YBiSSe2 (No. 160) was studied in HSE06@PBE, where its theoretical smallest valence-to-conduction band gap at the same k-point equals 1.684 eV.
Within PBE+D3(BJ), a 2D form of ordered Sb2S1.5Te1.5 (No. 8) (1 layer) is found to have a formation energy of -0.2 eV/atom.
Within GGA-PBE, a (110)-oriented surface of body-centered cubic Mo (17.9 Å film) is found to have a work function Φ of 4.6 eV. When it is measured, the work function is 4.95 eV ((110) face).
Within GGA-PBEsol, Cu2BiSbS4 (No. 31) is found to have a theoretical largest E_g near the Fermi energy of 0.535 eV and a theoretical energy separation between the highest filled and lowest empty states of 0.535 eV.